Crystal  Space group  Case  Theory  Remark  Result  experimental value
cubic perovskite SrSiO₃  -  neutral point defect Vac_Sr, 40-site supercell  r2SCAN meta-GGA  -  calculated largest energy gap near the Fermi level 3.671 eV; calculated highest occupied to lowest unoccupied eigenvalue gap 0.000 eV  -
Au  -  (111) film, about 12 Å thick  AM05  -  E_vac − EF 5.27 eV  -
ordered Na₁.₅Li₀.₅S₃  No. 8  -  DFT (PBEsol)  doubtful  CBM effective mass 0.50 m_0  -
MoSeTe  P-3m1  sheet, 4 layers  PBE+D3(BJ)  -  valence band maximum below the vacuum level 4.13 eV  -
MnHg₂S₃  No. 119  point defect Bi_Hg, sublattice concentration 1/8  AM05  -  calculated largest energy gap near the Fermi level 0.471 eV; calculated highest occupied to lowest unoccupied eigenvalue gap 0.000 eV  -
Al₂CTe (112̄0) surface  No. 160  5.4 Å thick film  DFT (PBEsol)  -  valence band maximum below the vacuum level 4.39 eV  -
BiSb3S2Te4  Cm  Pb substituting for Sb (site 3 of 3), 1 in 9  PBE+D3(BJ)  -  calculated largest energy gap near the Fermi level 0.327 eV; calculated highest occupied to lowest unoccupied eigenvalue gap 0.000 eV  -
Cs₃HBr₂ (112̄0) surface  No. 187  4.9 Å thick film  DFT (PBE)  -  z_max − z_min of the slab's atomic positions 2.333 Å; shortest interatomic distance d_min 2.996 Å  -
Pd2Co3NiO6  C2/m  (100) surface, 14.2 Å film  DFT (PBE)  -  surface formation energy 1.00 J m⁻²  -
Ga6PN5  P31m  -  HSE06@PBE  -  calculated band-gap energy 2.22 eV  -
In₈AlGaP₂As₈  No. 6  -  DFT (PBE)  -  atomic volume 27.8 Å^3/atom  -
Cr3Te4  C2/m  (110) surface, 11.2 Å film  HSE06 hybrid DFT  -  largest on-site spin moment 3.544 μ_B  -
CSi₃ (112̄0) surface  No. 156  5.1 Å thick film  DFT (PBEsol)  -  mean nearest-neighbor separation 1.974 Å; z_max − z_min of the slab's atomic positions 4.372 Å; shortest interatomic distance d_min 1.797 Å  -
Ru₂CoCu (110) surface  No. 47  4.2 Å thick film  DFT (PBEsol)  doubtful  mean nearest-neighbor separation 2.436 Å; z_max − z_min of the slab's atomic positions 2.257 Å; shortest interatomic distance d_min 2.353 Å  -
AgCd₂CCl  No. 6  neutral point defect Vac_Cl, 30-site supercell  DFT (PBE)  -  mean radial displacement of the defect's first coordination shell (positive outward) -0.057 Å; max. displacement of host atoms 0.681 Å  -
ordered Sn₀.₁₂₅Si₀.₃₇₅Ge₀.₅  No. 156  point defect Bi_Sn, sublattice concentration 1/4  DFT (PBE)  -  density of states N(E) averaged over approximately EF ± 0.4 eV 0.149 states/eV per atom  -
SrBiO2Br  Cmcm  (100) surface, 5.9 Å film  DFT (PBE)  -  conduction band minimum below the vacuum level 3.83 eV  -
PdPt₅Ge₃  No. 38  -  MACE-MPA-0 (machine-learned potential)  -  formation energy -0.40 eV/atom  -
zinc-blende HgTe (110) surface  -  9.4 Å thick film  DFT (PBEsol)  doubtful: it includes the strain energy of another functional's geometry  surface formation energy 0.18 J m⁻²  -
Ba3SrSi4N8  Cm  -  revPBE+D3(BJ)  -  CBM effective mass 1.03 m_0  -
ordered Sn₀.₅Ge₀.₅Te (010) surface  No. 8  8.6 Å thick film  DFT (PBEsol)  -  calculated smallest direct gap 0.560 eV  -
Be₆P₂BiAs  No. 42  -  SevenNet-0 (machine-learned potential)  -  G_VRH 25.04 GPa; Hill-averaged Young's modulus 68.21 GPa; max. Γ phonon freq. (computed cell) 581.3 1/cm; Poisson's ratio from the Hill-averaged bulk and shear moduli 0.362; polycrystalline longitudinal sound velocity 5.123 km/s; transverse elastic wave velocity in the polycrystal 2.382 km/s  -
triclinic RuP₄ (001) surface  -  4.7 Å thick film  r2SCAN meta-GGA  -  surface formation energy 1.51 J m⁻²  -
TiGe₂O₆ (001) surface  No. 15  5.2 Å thick film  PET-OMat-S (machine-learned potential)  -  surface formation energy 1.05 J m⁻²  -
Hf₄SeS₃Te₄  No. 156  -  PBE+D3(BJ)  -  atomic volume 25.5 Å^3/atom  -
BiIr₂NbS₈  -  neutral point defect Vac_S (site 5 of 8) in a sheet, 36-atom supercell, elemental reference states  DFT (PBEsol)  -  E_form 0.92 eV  -
HfTi₂N₃  No. 164  neutral point defect Vac_N (next to 6 Ti), 24-site supercell  DFT (PBE)  -  density of states N(E) averaged over approximately EF ± 0.4 eV 0.422 states/eV per atom  -
YSc₅N₆  No. 164  neutral point defect Vac_Sc (site 2 of 3), 36-atom supercell, elemental reference states  DFT (PBE)  doubtful: it includes the strain energy of another functional's geometry  E_form 9.45 eV  -
2H-WS2  P63/mmc  sheet, 1 layer  r2SCAN+rVV10  -  conduction band minimum below the vacuum level 3.90 eV  WS2 (R3m): electron affinity 3.62 eV (film, 1 layer, inverse photoemission with UPS)
ordered Sn₀.₂Si₀.₈C  No. 119  neutral point defect Snᵢ, 50-site supercell  DFT (PBEsol)  -  max. displacement of host atoms 1.181 Å  -
zinc-blende GaBi  F-43m  (110) surface, 11.2 Å film  DFT (PBEsol)  -  E_vac − EF 4.11 eV  -
NbW  Cmmm  -  DFT (PBE)  -  atomic volume 16.9 Å^3/atom  -